Relaxed structures from a DFT study of Se on O's site in SrBi2Ta2O9 (Cmc21)

They can include metastable forms and reference structures, such as a clean host or a free molecule. Learned potentials proposed many of the starting structures, and made any amorphous part.

A periodic cell (Bi36O161SeSr18Ta36, charge +1, atomic moments summing to 0.8 μB), relaxed in r2SCAN:
252
Lattice="12.5713 8.3291 0 12.5713 -8.3291 0 0 0 -16.6749" pbc="T T T"
Bi 5.181 1.479 -16.507
Bi 20.061 1.564 -16.358
Bi 7.624 -1.248 -16.348
Bi 17.591 -1.207 -16.305
Bi 7.54 4.355 -16.285
Bi 17.61 4.358 -16.319
O 10.464 -2.712 -15.512
O 14.696 -2.709 -15.529
O 1.988 0.082 -15.536
O 22.946 0.074 -15.514
O 10.438 2.845 -15.522
O 14.689 2.853 -15.521
O 10.815 -5.527 -15.402
O 14.289 -5.51 -15.389
O 14.278 0.048 -15.41
O 10.883 0.053 -15.413
O 10.839 5.596 -15.409
O 14.263 5.603 -15.411
O 6.391 0.08 -15.217
O 6.367 -2.716 -15.136
O 18.848 -2.67 -15.078
O 18.866 0.093 -15.121
O 6.275 2.846 -15.136
O 18.811 2.863 -15.128
O 12.452 -7.24 -14.116
Ta 14.325 -6.932 -14.062
O 12.575 -1.618 -14.099
O 8.64 -0.993 -14.144
O 16.529 -1.02 -14.111
O 21.081 1.735 -14.06
O 12.56 3.937 -14.091
O 8.605 4.546 -14.113
O 16.523 4.563 -14.121
Sr 12.506 -4.098 -14.016
Ta 10.486 -1.362 -14.016
Ta 14.677 -1.374 -14.02
Sr 12.58 1.405 -13.998
Ta 22.907 1.403 -14.012
Ta 10.45 4.166 -14.015
Ta 14.677 4.183 -14.019
Sr 12.523 6.874 -13.997
Se 4.247 1.34 -13.671
Bi 7.533 -4.338 -13.538
Bi 17.708 -4.227 -13.472
Bi 5.096 -1.581 -13.536
Bi 20.143 -1.491 -13.524
Bi 7.603 1.2 -13.52
Bi 17.596 1.229 -13.534
O 14.666 -2.86 -12.756
O 14.687 2.7 -12.751
O 10.458 -2.85 -12.748
O 1.96 -0.064 -12.748
O 22.985 -0.075 -12.747
O 10.447 2.689 -12.747
O 10.847 -5.618 -12.643
O 14.155 -5.596 -12.648
O 10.881 -0.051 -12.625
O 14.276 -0.054 -12.629
O 10.841 5.492 -12.62
O 14.256 5.497 -12.629
O 6.34 -2.89 -12.307
O 18.884 -2.793 -12.297
O 6.396 -0.15 -12.336
O 18.881 -0.061 -12.339
O 18.817 2.701 -12.332
O 6.452 2.796 -12.266
O 3.939 -1.714 -11.42
O 8.617 -4.55 -11.343
O 16.507 -4.534 -11.349
Ta 14.653 -4.179 -11.251
O 12.547 -3.913 -11.298
O 21.179 -1.73 -11.33
O 8.644 0.992 -11.336
O 16.526 1.015 -11.338
O 12.574 1.638 -11.31
O 12.546 7.174 -11.306
Sr 12.528 -6.956 -11.162
Ta 10.463 -4.168 -11.233
Sr 12.575 -1.394 -11.211
Ta 10.487 1.38 -11.225
Ta 14.678 1.38 -11.238
Sr 12.566 4.162 -11.211
Ta 10.463 6.933 -11.227
Ta 14.662 6.931 -11.248
Bi 20.111 1.575 -10.762
Bi 7.586 -1.228 -10.735
Bi 17.61 -1.199 -10.736
Bi 5.096 1.613 -10.704
Bi 17.616 4.331 -10.748
Bi 7.594 4.359 -10.727
O 10.43 -2.689 -9.965
O 14.671 -2.706 -9.974
O 2.108 0.073 -9.971
O 23.029 0.089 -9.963
O 10.45 2.863 -9.963
O 14.689 2.858 -9.966
O 14.265 -5.507 -9.863
O 14.279 5.612 -9.857
O 10.858 -5.494 -9.842
O 10.882 0.055 -9.838
O 14.272 0.055 -9.85
O 10.851 5.608 -9.84
O 6.294 -2.672 -9.552
O 18.875 0.11 -9.552
O 18.839 2.88 -9.563
O 18.848 -2.673 -9.542
O 6.315 0.097 -9.547
O 6.36 2.908 -9.502
O 16.522 -1.006 -8.564
O 3.959 1.774 -8.589
O 16.523 4.56 -8.553
O 12.573 -7.177 -8.529
Ta 14.677 -6.926 -8.467
O 12.576 -1.636 -8.53
Ta 14.672 -1.378 -8.463
O 8.634 -0.991 -8.504
O 21.183 1.778 -8.547
O 12.576 3.93 -8.533
Ta 14.678 4.185 -8.46
O 8.631 4.564 -8.5
Ta 10.457 -6.922 -8.448
Sr 12.575 -4.158 -8.435
Ta 10.479 -1.372 -8.448
Sr 12.582 1.403 -8.432
Ta 10.476 4.179 -8.442
Sr 12.573 6.955 -8.434
Bi 7.541 -4.331 -7.972
Bi 17.62 -4.31 -7.958
Bi 5.035 -1.548 -7.982
Bi 20.121 -1.549 -7.972
Bi 7.57 1.221 -7.955
Bi 17.595 1.217 -7.971
O 10.471 -2.856 -7.184
O 14.692 -2.854 -7.186
O 2.124 -0.071 -7.191
O 23.023 -0.078 -7.187
O 10.466 2.692 -7.184
O 14.695 2.703 -7.188
O 10.874 -5.606 -7.064
O 14.287 -5.605 -7.074
O 10.895 -0.053 -7.06
O 14.276 -0.054 -7.07
O 10.893 5.501 -7.059
O 14.271 5.506 -7.069
O 6.299 -2.856 -6.777
O 18.847 -2.853 -6.766
O 6.278 -0.083 -6.774
O 18.868 -0.085 -6.774
O 6.304 2.688 -6.764
O 18.833 2.696 -6.783
O 8.619 -4.54 -5.783
O 16.529 -4.547 -5.769
O 3.952 -1.763 -5.777
O 21.197 -1.774 -5.779
O 8.636 0.995 -5.762
O 16.524 1.002 -5.777
Sr 12.577 -6.944 -5.658
Ta 10.469 -4.176 -5.681
Ta 14.679 -4.178 -5.679
O 12.578 -3.931 -5.745
Ta 2.102 -1.393 -5.68
Sr 12.581 -1.404 -5.66
Ta 10.485 1.373 -5.674
Ta 14.675 1.381 -5.683
O 12.584 1.638 -5.747
Sr 12.581 4.159 -5.652
Ta 10.474 6.927 -5.681
O 12.574 7.196 -5.749
Bi 7.55 -1.226 -5.226
Bi 17.604 -1.215 -5.197
Bi 5.041 1.564 -5.206
Bi 20.097 1.566 -5.201
Bi 7.553 4.342 -5.202
Bi 17.589 4.347 -5.211
O 10.461 -2.704 -4.402
O 14.696 -2.698 -4.408
O 2.114 0.085 -4.406
O 23.02 0.075 -4.404
O 10.464 2.853 -4.406
O 14.697 2.857 -4.405
O 10.866 -5.503 -4.293
O 14.277 -5.5 -4.285
O 10.892 0.053 -4.285
O 14.274 0.055 -4.288
O 10.878 5.606 -4.29
O 14.272 5.613 -4.29
O 6.298 -2.681 -4.01
O 18.841 -2.695 -3.994
O 6.292 0.086 -4.018
O 18.867 0.092 -3.998
O 6.315 2.86 -4.009
O 18.826 2.874 -4.006
O 12.558 -7.177 -2.959
O 12.576 -1.642 -2.979
O 8.636 -0.992 -3.004
O 16.523 -1.008 -2.991
O 3.956 1.763 -2.972
O 21.173 1.779 -3.007
O 12.579 3.934 -2.969
O 8.62 4.546 -3.007
O 16.52 4.577 -3.002
Ta 14.678 -6.925 -2.899
Sr 12.564 -4.163 -2.882
Ta 10.488 -1.374 -2.901
Ta 14.67 -1.365 -2.91
Sr 12.578 1.41 -2.88
Ta 23.021 1.403 -2.916
Ta 10.469 4.183 -2.903
Ta 14.673 4.185 -2.901
Sr 12.565 6.955 -2.882
Bi 5.033 -1.562 -2.451
Bi 7.61 1.197 -2.498
Bi 7.527 -4.333 -2.437
Bi 17.622 -4.332 -2.444
Bi 20.111 -1.573 -2.409
Bi 17.585 1.204 -2.432
O 14.668 -2.855 -1.627
O 10.466 -2.844 -1.615
O 2.087 -0.077 -1.629
O 23.006 -0.06 -1.617
O 10.473 2.704 -1.631
O 14.7 2.701 -1.63
O 10.844 -5.593 -1.523
O 14.253 -5.61 -1.505
O 10.902 -0.054 -1.516
O 14.267 -0.055 -1.512
O 10.852 5.505 -1.516
O 14.267 5.505 -1.504
O 6.315 -0.074 -1.265
O 6.36 2.681 -1.272
O 6.293 -2.85 -1.239
O 18.834 -2.872 -1.212
O 18.871 -0.077 -1.216
O 18.818 2.698 -1.232
O 16.515 -4.561 -0.274
O 8.647 0.981 -0.277
Sr 12.507 -6.959 -0.189
O 8.604 -4.529 -0.232
Ta 14.691 -4.166 -0.152
O 12.565 -3.958 -0.16
O 21.171 -1.796 -0.23
O 3.943 -1.708 -0.2
O 16.521 0.991 -0.223
O 12.58 1.639 -0.192
O 12.525 7.174 -0.195
Ta 10.452 -4.18 -0.124
Sr 12.575 -1.411 -0.102
Ta 23.023 -1.4 -0.12
Ta 10.481 1.376 -0.132
Ta 14.673 1.379 -0.122
Sr 12.558 4.162 -0.102
Ta 14.66 6.93 -0.126

A periodic cell (Bi36O161SeSr18Ta36, charge +3, atomic moments summing to 0.8 μB), relaxed in r2SCAN:
252
Lattice="12.5713 8.3291 0 12.5713 -8.3291 0 0 0 -16.6749" pbc="T T T"
Bi 20.05 1.552 -16.37
Bi 7.591 -1.198 -16.325
Bi 17.569 -1.193 -16.283
Bi 17.635 4.339 -16.343
Bi 7.631 4.558 -16.323
O 10.425 -2.717 -15.493
O 14.689 -2.725 -15.508
O 1.959 0.049 -15.535
O 22.957 0.067 -15.499
O 10.445 2.843 -15.522
O 14.724 2.838 -15.506
O 10.81 -5.542 -15.389
O 14.33 -5.538 -15.393
O 10.899 0.044 -15.415
O 14.285 0.033 -15.403
O 6.282 0.178 -15.353
O 10.876 5.582 -15.402
O 14.277 5.588 -15.419
O 6.334 -2.705 -15.106
O 18.861 0.086 -15.11
O 18.812 2.862 -15.126
O 18.832 -2.72 -15.044
O 5.278 2.495 -14.864
O 12.481 -7.226 -14.059
Ta 14.337 -6.983 -14.069
O 12.563 -1.632 -14.084
O 16.535 -1.052 -14.099
O 8.627 -0.906 -14.14
O 12.582 3.927 -14.084
O 8.622 4.58 -14.117
O 16.526 4.576 -14.055
Sr 12.524 -4.118 -14.02
Ta 10.485 -1.359 -14.016
Ta 14.675 -1.378 -14.015
Sr 12.583 1.399 -14.003
Ta 22.887 1.405 -14.004
O 21.064 1.718 -14.025
Ta 10.457 4.168 -14.014
Ta 14.664 4.166 -14.012
Sr 12.536 6.862 -13.993
Se 4.394 1.387 -13.797
Bi 7.522 -4.339 -13.538
Bi 5.009 -1.706 -13.498
Bi 20.172 -1.44 -13.476
Bi 17.608 1.246 -13.522
Bi 7.653 1.183 -13.394
Bi 17.597 -3.998 -13.265
O 2.139 -0.062 -12.773
O 10.448 2.686 -12.757
O 14.305 -5.627 -12.655
O 14.692 -2.863 -12.744
O 10.443 -2.84 -12.736
O 23 -0.08 -12.749
O 14.677 2.696 -12.735
O 10.837 -5.614 -12.638
O 10.885 -0.053 -12.624
O 14.278 -0.054 -12.619
O 10.863 5.489 -12.612
O 14.263 5.505 -12.632
O 6.32 -2.904 -12.296
O 6.352 -0.143 -12.341
O 18.898 -0.019 -12.315
O 18.819 2.707 -12.325
O 6.4 2.888 -12.277
O 18.906 -2.691 -12.216
O 3.95 -1.774 -11.381
O 8.639 1.02 -11.408
O 8.605 -4.528 -11.326
O 16.529 -4.453 -11.269
O 12.578 -3.95 -11.348
O 21.203 -1.697 -11.339
O 16.537 1.039 -11.315
O 12.549 1.636 -11.304
O 12.583 7.202 -11.35
Sr 12.535 -6.938 -11.161
Ta 10.446 -4.176 -11.237
Ta 14.631 -4.168 -11.222
Sr 12.567 -1.403 -11.209
Ta 10.526 1.39 -11.22
Ta 14.695 1.371 -11.231
Sr 12.583 4.16 -11.212
Ta 10.491 6.934 -11.226
Ta 14.67 6.93 -11.237
Bi 20.108 1.568 -10.752
Bi 7.548 -1.256 -10.715
Bi 17.619 -1.181 -10.681
Bi 5.09 1.621 -10.654
Bi 17.592 4.299 -10.717
Bi 7.602 4.36 -10.686
O 10.477 -2.701 -9.963
O 14.638 -2.698 -9.96
O 2.114 0.079 -9.975
O 23.069 0.089 -9.958
O 10.432 2.87 -9.967
O 14.677 2.855 -9.962
O 14.272 -5.503 -9.853
O 14.278 5.614 -9.851
O 10.867 -5.491 -9.842
O 10.847 0.057 -9.838
O 14.27 0.056 -9.846
O 10.879 5.614 -9.842
O 6.288 -2.687 -9.547
O 18.849 -2.675 -9.505
O 6.304 0.093 -9.537
O 18.896 0.109 -9.522
O 6.382 2.896 -9.48
O 18.84 2.866 -9.541
O 16.518 -1.015 -8.55
O 3.966 1.766 -8.599
O 12.592 -7.168 -8.517
Ta 14.676 -6.932 -8.451
O 12.571 -1.619 -8.522
O 8.622 -1.03 -8.517
O 21.193 1.769 -8.537
O 12.574 3.923 -8.532
Ta 14.671 4.178 -8.451
O 16.522 4.545 -8.546
O 8.641 4.575 -8.504
Ta 10.464 -6.923 -8.444
Sr 12.572 -4.157 -8.412
Ta 10.475 -1.384 -8.441
Ta 14.663 -1.376 -8.448
Sr 12.58 1.395 -8.422
Ta 10.489 4.182 -8.436
Sr 12.581 6.962 -8.421
Bi 7.557 -4.342 -7.969
Bi 5.025 -1.559 -7.963
Bi 17.625 -4.297 -7.942
Bi 20.138 -1.551 -7.938
Bi 7.575 1.215 -7.95
Bi 17.6 1.22 -7.946
O 10.473 -2.861 -7.173
O 14.678 -2.851 -7.175
O 2.137 -0.077 -7.184
O 23.034 -0.078 -7.179
O 10.465 2.693 -7.186
O 14.693 2.702 -7.178
O 10.88 -5.606 -7.063
O 14.305 -5.604 -7.064
O 10.881 -0.055 -7.063
O 14.275 -0.051 -7.063
O 10.898 5.503 -7.057
O 14.273 5.504 -7.065
O 6.307 -2.868 -6.781
O 6.275 -0.085 -6.771
O 18.87 -0.089 -6.752
O 6.311 2.675 -6.755
O 18.838 2.698 -6.768
O 18.852 -2.86 -6.748
O 8.619 -4.559 -5.784
O 16.541 -4.526 -5.768
O 3.961 -1.771 -5.767
O 21.204 -1.781 -5.766
O 8.633 0.991 -5.76
O 16.529 1.004 -5.767
Ta 10.468 -4.186 -5.669
Ta 14.691 -4.178 -5.669
O 12.578 -3.948 -5.723
Sr 12.576 -1.414 -5.653
Ta 10.488 1.37 -5.671
Ta 14.677 1.371 -5.678
O 12.581 1.632 -5.746
Ta 10.481 6.925 -5.674
Ta 14.682 6.927 -5.671
O 12.58 7.194 -5.736
Sr 12.578 -6.942 -5.649
Sr 12.582 4.154 -5.647
Bi 7.58 -1.224 -5.247
Bi 17.602 -1.229 -5.202
Bi 5.073 1.554 -5.217
Bi 20.117 1.554 -5.189
Bi 7.564 4.327 -5.186
Bi 17.614 4.298 -5.247
O 10.446 -2.715 -4.391
O 14.7 -2.703 -4.396
O 2.118 0.074 -4.389
O 23.015 0.062 -4.388
O 10.468 2.847 -4.401
O 14.697 2.849 -4.397
O 10.852 -5.517 -4.286
O 14.303 -5.512 -4.274
O 10.888 0.049 -4.289
O 14.277 0.051 -4.286
O 10.883 5.595 -4.288
O 14.281 5.605 -4.285
O 6.329 -2.717 -4.035
O 18.868 -2.671 -4.004
O 6.308 0.071 -4.046
O 18.881 0.058 -3.973
O 6.329 2.841 -3.992
O 18.826 2.848 -4.003
O 12.566 -1.639 -2.994
O 8.644 -0.967 -3.009
O 16.522 -1.018 -2.97
O 21.162 1.763 -3.001
O 12.593 3.932 -2.953
O 8.62 4.531 -3.005
O 16.528 4.562 -3.005
O 12.538 -7.191 -2.944
Ta 14.672 -6.93 -2.892
Sr 12.555 -4.163 -2.883
Ta 10.495 -1.376 -2.895
Ta 14.667 -1.369 -2.904
Sr 12.578 1.404 -2.879
Ta 23.015 1.394 -2.904
O 3.962 1.722 -2.85
Ta 10.467 4.179 -2.902
Ta 14.675 4.163 -2.907
Sr 12.57 6.943 -2.893
Bi 5.039 -1.65 -2.558
Bi 20.086 -1.529 -2.49
Bi 7.629 1.187 -2.523
Bi 7.535 -4.358 -2.433
Bi 17.62 -4.345 -2.396
Bi 17.57 1.184 -2.424
O 10.464 -2.843 -1.598
O 14.608 -2.838 -1.611
O 2.051 -0.073 -1.606
O 22.949 -0.07 -1.596
O 10.483 2.701 -1.623
O 14.722 2.702 -1.614
O 10.832 -5.596 -1.517
O 14.22 -5.608 -1.506
O 10.918 -0.052 -1.517
O 14.26 -0.048 -1.514
O 10.842 5.5 -1.512
O 14.279 5.506 -1.504
O 6.316 -0.13 -1.357
O 6.276 -2.884 -1.255
O 18.876 -2.863 -1.233
O 18.876 -0.081 -1.211
O 6.294 2.602 -1.208
O 18.804 2.69 -1.214
O 16.492 -4.531 -0.367
O 8.658 0.943 -0.287
Sr 12.508 -6.954 -0.191
O 8.593 -4.551 -0.222
O 3.968 -1.65 -0.193
O 16.523 0.951 -0.219
Bi 4.972 1.226 -0.167
O 12.598 1.637 -0.172
O 12.493 7.163 -0.192
Ta 10.439 -4.183 -0.115
Ta 14.677 -4.171 -0.148
O 12.546 -3.973 -0.124
O 21.179 -1.893 -0.116
Sr 12.579 -1.421 -0.106
Ta 10.482 1.368 -0.129
Ta 14.67 1.369 -0.119
Sr 12.567 4.145 -0.109
Ta 10.505 6.931 -0.112
Ta 14.69 6.897 -0.14

A periodic cell (Bi36O161SeSr18Ta36, charge +6), relaxed in r2SCAN:
252
Lattice="12.5713 8.3291 0 12.5713 -8.3291 0 0 0 -16.6749" pbc="T T T"
Bi 7.551 -1.496 -16.663
Bi 17.577 -1.147 -16.362
Bi 7.626 4.551 -16.364
Bi 20.04 1.59 -16.34
Bi 17.564 4.326 -16.307
O 10.447 -2.712 -15.496
O 14.68 -2.73 -15.5
O 2.113 0.074 -15.509
O 22.951 0.069 -15.482
O 10.47 2.846 -15.499
O 14.768 2.856 -15.502
O 10.807 -5.526 -15.389
O 14.103 -5.504 -15.433
O 14.356 0.04 -15.38
O 10.87 0.055 -15.391
O 10.882 5.581 -15.382
O 14.277 5.595 -15.397
O 6.278 -2.563 -15.242
O 18.799 -2.745 -15.112
O 18.85 0.087 -15.109
O 18.785 2.877 -15.097
O 5.97 0.842 -14.996
O 3.782 2.185 -14.474
O 12.535 -7.232 -14.081
Ta 14.418 -6.924 -14.051
O 12.572 -1.603 -14.083
O 8.636 -0.998 -14.112
O 12.62 3.918 -14.057
O 8.619 4.578 -14.129
O 16.557 4.59 -14.115
Sr 12.523 -4.122 -13.991
Ta 10.522 -1.398 -14.016
Ta 14.667 -1.358 -14.006
O 16.571 -1.22 -14.013
Sr 12.581 1.393 -14.001
Ta 22.931 1.408 -13.99
O 21.104 1.762 -13.997
Ta 10.446 4.174 -14.002
Ta 14.646 4.165 -13.998
Sr 12.555 6.893 -13.98
Se 5.02 1.302 -13.642
Bi 7.59 -4.382 -13.471
Bi 17.25 -3.716 -13.482
Bi 4.971 -1.785 -13.467
Bi 20.123 -1.543 -13.481
Bi 8.073 0.986 -13.458
Bi 17.632 1.227 -13.498
O 5.961 2.661 -13.111
O 14.636 -2.865 -12.751
O 2.183 -0.014 -12.762
O 10.481 -2.857 -12.729
O 23.017 -0.074 -12.723
O 10.44 2.683 -12.745
O 14.733 2.709 -12.714
O 10.875 -5.616 -12.624
O 14.234 -5.605 -12.627
O 10.856 -0.044 -12.632
O 14.313 -0.044 -12.606
O 10.884 5.49 -12.607
O 14.314 5.524 -12.626
O 6.491 -0.093 -12.452
O 6.308 -2.94 -12.293
O 18.792 -2.817 -12.31
O 18.904 -0.063 -12.281
O 18.841 2.664 -12.311
O 8.618 -4.554 -11.382
O 16.512 -4.411 -11.431
O 3.974 -1.761 -11.367
O 12.558 -3.937 -11.271
O 21.195 -1.784 -11.334
O 8.679 0.988 -11.341
O 12.576 1.639 -11.321
O 12.608 7.204 -11.323
Sr 12.542 -6.938 -11.168
Ta 10.469 -4.174 -11.212
Ta 14.632 -4.171 -11.208
Ta 2.112 -1.371 -11.227
Sr 12.579 -1.396 -11.194
O 16.557 1.03 -11.249
Ta 10.577 1.398 -11.187
Ta 14.717 1.382 -11.206
Sr 12.61 4.182 -11.2
Ta 10.486 6.928 -11.222
Bi 20.099 1.522 -10.752
Bi 7.538 -1.233 -10.697
Bi 17.582 -1.181 -10.668
Bi 17.597 4.291 -10.675
Bi 7.606 4.412 -10.616
Bi 4.936 1.534 -10.416
O 10.421 -2.698 -9.95
O 14.657 -2.683 -9.958
O 2.184 0.102 -9.965
O 10.473 2.872 -9.957
O 23.045 0.073 -9.937
O 14.675 2.865 -9.939
O 10.839 -5.506 -9.822
O 14.336 -5.496 -9.83
O 10.898 0.058 -9.823
O 14.265 0.066 -9.829
O 10.9 5.621 -9.841
O 14.314 5.631 -9.831
O 6.303 2.907 -9.564
O 6.294 -2.708 -9.514
O 18.872 -2.629 -9.502
O 6.24 0.057 -9.499
O 18.877 0.109 -9.501
O 18.852 2.848 -9.531
O 8.638 4.573 -8.627
O 12.618 -7.176 -8.537
O 12.559 -1.626 -8.515
O 8.623 -0.971 -8.533
O 16.518 -1.015 -8.53
O 3.976 1.729 -8.507
O 21.167 1.738 -8.465
O 12.561 3.948 -8.515
O 16.539 4.531 -8.484
Ta 14.608 -6.944 -8.405
Sr 12.568 -4.149 -8.404
Ta 10.483 -1.373 -8.428
Ta 14.659 -1.367 -8.438
Sr 12.595 1.405 -8.388
Ta 22.997 1.406 -8.428
Ta 10.515 4.187 -8.432
Ta 14.683 4.191 -8.429
Sr 12.569 6.947 -8.404
Bi 7.555 -4.326 -7.963
Bi 17.59 1.247 -7.968
Bi 17.612 -4.255 -7.877
Bi 5.014 -1.58 -7.921
Bi 20.128 -1.495 -7.92
Bi 7.621 1.195 -7.893
O 10.465 -2.853 -7.162
O 14.66 -2.854 -7.175
O 2.114 -0.085 -7.164
O 23.064 -0.067 -7.154
O 10.441 2.71 -7.181
O 14.671 2.706 -7.162
O 10.89 -5.604 -7.058
O 10.871 -0.047 -7.051
O 14.293 -5.607 -7.039
O 14.272 -0.048 -7.045
O 10.851 5.511 -7.047
O 14.268 5.505 -7.045
O 6.316 2.688 -6.751
O 18.823 2.715 -6.766
O 6.326 -2.857 -6.747
O 18.868 -2.836 -6.738
O 6.266 -0.065 -6.713
O 18.86 -0.053 -6.745
O 8.615 -4.565 -5.774
O 16.543 -4.481 -5.792
O 3.954 -1.771 -5.751
O 8.617 1.02 -5.8
Ta 10.458 -4.179 -5.66
Ta 14.683 -4.153 -5.658
O 12.577 -3.949 -5.688
O 21.186 -1.748 -5.721
O 16.527 1.006 -5.73
Ta 10.485 1.385 -5.655
Ta 14.68 1.38 -5.655
O 12.555 1.632 -5.721
O 12.578 7.187 -5.707
Sr 12.552 -6.941 -5.628
Sr 12.562 -1.4 -5.634
Sr 12.577 4.16 -5.625
Ta 10.472 6.932 -5.649
Ta 14.671 6.924 -5.644
Bi 7.548 -1.223 -5.159
Bi 17.57 -1.187 -5.194
Bi 5.115 1.541 -5.244
Bi 20.099 1.548 -5.236
Bi 7.587 4.349 -5.156
Bi 17.607 4.304 -5.248
O 10.415 -2.701 -4.379
O 14.691 -2.688 -4.389
O 2.14 0.081 -4.372
O 23.009 0.072 -4.369
O 10.442 2.859 -4.388
O 14.696 2.861 -4.382
O 10.833 -5.511 -4.268
O 14.364 -5.508 -4.256
O 10.819 0.055 -4.27
O 14.267 0.058 -4.271
O 10.869 5.6 -4.272
O 14.279 5.608 -4.262
O 6.292 -2.713 -4.017
O 18.851 -2.671 -3.975
O 6.293 0.103 -3.974
O 18.882 0.061 -3.973
O 18.82 2.838 -4.018
O 6.285 2.899 -3.984
O 12.545 -7.182 -2.962
O 12.55 -1.617 -2.964
O 16.526 -1.015 -2.967
O 21.144 1.757 -2.966
O 8.612 4.547 -2.979
Ta 14.598 -6.932 -2.883
Sr 12.542 -4.142 -2.889
Ta 10.469 -1.371 -2.876
Ta 14.665 -1.36 -2.885
O 8.595 -0.984 -2.853
Sr 12.566 1.4 -2.866
Ta 22.995 1.398 -2.889
O 12.578 3.927 -2.95
Ta 10.466 4.182 -2.878
Ta 14.659 4.18 -2.882
O 16.521 4.598 -2.935
Sr 12.552 6.939 -2.869
O 3.932 1.669 -2.611
Bi 7.559 -4.414 -2.49
Bi 17.642 -4.207 -2.501
Bi 4.96 -1.651 -2.535
Bi 20.107 -1.477 -2.505
Bi 7.579 1.202 -2.369
Bi 17.566 1.221 -2.429
O 10.434 -2.833 -1.597
O 14.639 -2.841 -1.611
O 2.001 -0.072 -1.582
O 22.984 -0.069 -1.581
O 10.486 2.709 -1.598
O 14.717 2.703 -1.609
O 10.822 -5.596 -1.503
O 14.166 -5.603 -1.502
O 10.899 -0.035 -1.494
O 14.275 -0.044 -1.497
O 10.854 5.51 -1.492
O 14.229 5.504 -1.49
O 6.325 -2.847 -1.277
O 18.871 -2.82 -1.253
O 6.246 -0.11 -1.171
O 18.889 -0.056 -1.213
O 6.205 2.679 -1.218
O 18.814 2.707 -1.23
Bi 4.595 1.493 -0.42
O 16.435 -4.647 -0.299
O 3.931 -1.75 -0.286
O 8.568 -4.453 -0.224
O 12.521 -3.895 -0.188
O 8.627 0.985 -0.242
O 16.542 0.973 -0.24
Sr 12.492 -6.964 -0.147
Ta 10.441 -4.182 -0.116
Ta 14.59 -4.17 -0.132
O 21.181 -1.888 -0.121
Sr 12.576 -1.38 -0.11
Ta 10.454 1.364 -0.111
Ta 14.676 1.392 -0.118
O 12.622 1.619 -0.133
Sr 12.554 4.14 -0.093
Ta 10.503 6.929 -0.087
Ta 14.668 6.905 -0.112
O 12.511 7.173 -0.123
